Relaxed structures from a DFT study of diamond (Fd-3m) with Ge on 1.56% of the C sites (2.8×10²¹ cm⁻³); periodic array of neutral dopants, at the undoped r2SCAN lattice

They can include metastable forms, forms that only their symmetry keeps from distorting, and reference structures, such as a clean host or a free molecule. Many lattices were held, and may come from another functional.

A doped cell (63 C and 1 Ge atoms), relaxed in r2SCAN on the undoped crystal's lattice:
64
Lattice="7.1195 0 0 0 7.1195 0 0 0 7.1195" pbc="T T T"
C 4.002 0.449 0.445
C 2.23 2.222 0.445
C 5.785 2.232 0.445
C 4.013 4.005 0.445
C 0.43 0.482 0.478
C 0.465 3.972 0.478
C 2.263 5.769 0.478
C 5.752 5.804 0.478
C 3.116 1.335 1.331
C 4.899 3.119 1.331
C 6.678 4.897 1.338
C 1.337 6.676 1.338
C 6.681 1.357 1.353
C 1.334 3.097 1.353
C 3.138 4.9 1.353
C 4.877 6.673 1.353
C 2.23 0.449 2.217
C 5.785 0.449 2.228
C 0.448 2.227 2.223
C 4.007 2.227 2.222
C 2.23 4.005 2.228
C 5.785 4.005 2.217
C 0.448 5.787 2.223
C 4.007 5.787 2.222
C 4.899 1.335 3.114
C 1.334 1.357 3.092
C 3.116 3.118 3.114
C 6.681 3.097 3.092
C 1.337 4.898 3.107
C 4.877 4.9 3.092
C 3.138 6.673 3.092
C 6.678 6.676 3.107
C 4.013 0.449 4
C 0.465 0.482 3.967
C 2.23 2.232 4
C 5.785 2.222 4
C 0.43 3.972 3.967
C 4.002 4.005 4
C 2.263 5.805 3.967
C 5.752 5.769 3.967
C 6.549 4.769 4.764
C 1.466 6.805 4.764
C 6.678 1.342 4.893
C 3.138 1.357 4.896
C 1.337 3.112 4.893
C 4.877 3.097 4.896
C 3.123 4.898 4.893
C 4.892 6.676 4.893
C 2.263 0.482 5.764
C 5.752 0.482 5.8
C 0.448 2.227 5.782
C 4.007 2.227 5.782
C 2.263 3.972 5.8
C 5.752 3.972 5.765
Ge 0.448 5.787 5.782
C 4.007 5.787 5.782
C 1.337 1.342 6.671
C 4.877 1.357 6.669
C 3.138 3.097 6.669
C 6.678 3.112 6.671
C 4.892 4.898 6.671
C 3.122 6.676 6.671
C 1.466 4.769 6.8
C 6.549 6.805 6.8
